Computed values

At the HSE06 hybrid DFT level, MoWSi3C5 (space group R3m) shows a DOS near E_F (about ±0.2 eV) of 0.224 states/eV per atom.

At the GGA-PBEsol level, TaLaSrBaO6 (space group Cm) shows a conduction-band effective mass of 0.87 mₑ.

According to DSH, C4S6 (space group P21/c) has a calculated smallest valence-to-conduction band gap at the same k-point of 2.838 eV.

According to HISS, BiCdI (space group P21/m) has a calculated bandgap energy of 1.1 eV.

According to HSE06 hybrid DFT, chalcopyrite MgSiP2 (space group I-42d) has a calculated smallest valence-to-conduction band gap at the same k-point of 2.006 eV, a hole effective mass m_h* harmonically averaged over directions of 0.356 mₑ and a median optical transition energy of 5.628 eV. In the lab, it shows a band gap of 2.34 eV (chalcopyrite, UV-vis-NIR transmittance).

At the GGA-PBEsol level, Al2In3BP6 (space group P3m1) (under 1.5 GPa) shows a calculated bandgap energy of 0.0 eV.

According to WC+SOC, Ti2WZrSi4 (space group Pmmm) has a DOS near E_F (about ±0.2 eV) of 0.642 states/eV per atom.

At the GGA-PBEsol level, Rb2Na2TeSe (space group Imma) shows a calculated smallest valence-to-conduction band gap at the same k-point of 1.992 eV.

According to DFT-LDA, CrMn2Co (space group Fm-3m) (remark: doubtful) has an orbital magnetic moment of the most magnetic element of 0.018 Bohr magnetons.

At the SevenNet-0 (machine-learned potential) level, Mn3Mg4S6Se (space group R3m) shows a frequency of the lowest Γ-point optical mode (negative values denote imaginary frequencies) of 32.99 cm⁻¹.

At the PET-OMAD-S (machine-learned potential) level, MgAg2SnSe4 (space group I-42m) shows a frequency of the lowest Γ-point optical mode (negative values denote imaginary frequencies) of 23.63 cm⁻¹.

According to r2SCAN meta-GGA, NiCo2Fe (space group P4/mmm) has a cell volume per atom of 11 Å³ per atom.

According to HSE06 hybrid DFT, NdRu2AsP (space group I4mm) has a net spin moment of 0.7 μB per atom.

At the GFN1-xTB (tight binding) level, Al2Ga2InP5 (space group Imm2) shows an energy relative to the ordered I-4m2 structure of -24.60 meV atom⁻¹.

According to HSE06 hybrid DFT, infinite-layer SrCuO2 (space group P4/mmm) (at 2 GPa) has a DOS near E_F (about ±0.2 eV) of 0.139 states/eV per atom.

According to GGA-PBEsol, Sn8CoNi (space group C222) has an E_f of -0.1 eV/atom.